compound & symmetry & case & theory & remark & result & experiment \\
\hline
B-phase VO$_2$ & - & - & LDA & - & net spin moment 0.32 Bohr magnetons per atom & - \\
SiO2 & I41/amd & - & GGA-PBE & - & calculated smallest direct gap 6.481 eV & SiO2 (P42/mnm): optical gap 8.75 eV (single crystal, 290 K, optical absorption threshold) \\
Ni4GeSi3 & R3 & - & GGA-PBEsol & - & calculated density 7.044 g/cm³; mean distance to the closest neighbouring atom 2.361 Å; length of lattice vector a 6.363 Å; cell length c 7.899 Å; average nearest-neighbor distance at the 13-coordinate Ni site 2.588 Å & - \\
ordered Cd$_{0.25}$Zn$_{0.75}$S & P-43m, #215 & - & GGA-PBEsol & without LO-TO splitting & highest Γ-point phonon frequency 319 cm-1 & - \\
FePd & P6$_3$/mmc, #194 & -1% biaxial strain in the (0001) plane & GGA-PBEsol & - & length of lattice vector a 2.647 Å; cell length c 8.622 Å; calculated density 10.30 g/cm³; mean distance to the closest neighbouring atom 2.642 Å; minimum first-shell distance around Fe 2.642 Å; longest Fe–X distance (X = first-shell neighbor) 2.647 Å & - \\
Sn2CGe & Cm & - & GGA-PBE & - & N(E) within ~0.2 eV of E$_F$ 0.069 states/eV per atom & - \\
KCaLuH$_6$ & P-6m2, #187 & - & GGA-PBEsol & - & lowest zone-center optical phonon frequency (negative if imaginary) -708.6 cm-1 & - \\
LiV2P2O8 & P21 & - & PBE+U & - & largest atomic spin magnetic moment 2.670 μB & - \\
HfVSe$_2$Te$_2$ & - & 2D sheet, +2% uniaxial strain along a shortest lattice vector & PET-OMat-S (machine-learned potential) & - & strain energy 2.112 meV per atom; σ$_{2D}$ (uniaxial, tensile positive) 0.833 N/m & - \\
SrAl$_2$Si$_2$ & P-3m1, #164 & at 6 GPa & PBE+D3 & - & volume per atom 20.4 A^3/atom & - \\
TaNb$_2$C$_3$ & P-3m1, #164 & - & GGA-PBE & - & length of lattice vector a 3.168 Å; cell length c 7.767 Å; calculated density 9.907 g/cm³; mean distance to the closest neighbouring atom 2.234 Å; minimum first-shell distance around C 2.232 Å; longest C–X distance (X = first-shell neighbor) 2.254 Å & - \\
MoNi2Sn & Fm-3m & - & GGA-PBEsol & - & net spin moment 0.26 Bohr magnetons per atom & - \\
W$_3$MoS$_2$Te$_6$ & Pm, #6 & -1% biaxial strain in the (001) plane & PBE+D3(BJ) & - & N(E) within ~0.4 eV of E$_F$ 0.297 states/eV per atom; strain energy 2.448 meV per atom; average in-plane stress (tensile positive) -1.724 GPa & - \\
Ni11Ge2Te4 & P4mm & - & rVV10 & - & N(E) within ~0.4 eV of E$_F$ 0.730 states/eV per atom & - \\
La5Bi3 & P63/mcm & - & GGA-PBE & - & E$_f$ -0.84 eV per atom & - \\
YScInN$_3$ & Imm2, #44 & - & PW91 & - & conduction-band effective mass 0.41 m_0 & - \\
K$_2$WAgCl$_6$ & Fm-3m, #225 & - & PET-MAD-S 1.6 (machine-learned potential) & - & bulk elastic modulus 32 GPa & - \\
PbZnO$_2$ & P4mm, #99 & -1.2% uniaxial strain along [110] & LDA & doubtful & conduction-band effective mass 0.68 m_0 & - \\
Ga$_2$AlBN$_4$ & Pm, #6 & - & MS2 & - & conduction-band effective mass 0.33 m_0 & - \\
tetragonal perovskite SrRuO$_3$ & I4/mcm, #140 & +1.5% biaxial strain in the (001) plane & PET-OMat-S (machine-learned potential) & - & strain energy 4.057 meV per atom; average in-plane stress (tensile positive) 3.377 GPa & - \\
MnP-type NiSi & Pnma, #62 & +1.6% biaxial strain in the (001) plane, other dimensions held & GGA-PBEsol & doubtful & strain energy 7.893 meV per atom & - \\
α-MnS & - & at 12 GPa & revPBE & not the ground state & net spin moment 2.09 Bohr magnetons per atom & - \\
BiSbTe$_3$ & - & 2D sheet, -0.5% biaxial strain in its plane & GGA-PBEsol & - & calculated bandgap 0.82 eV & - \\
CsCl-type PbTe & - & - & GFN1-xTB (tight binding) & - & energy relative to the rock-salt phase 179.3 meV per atom & - \\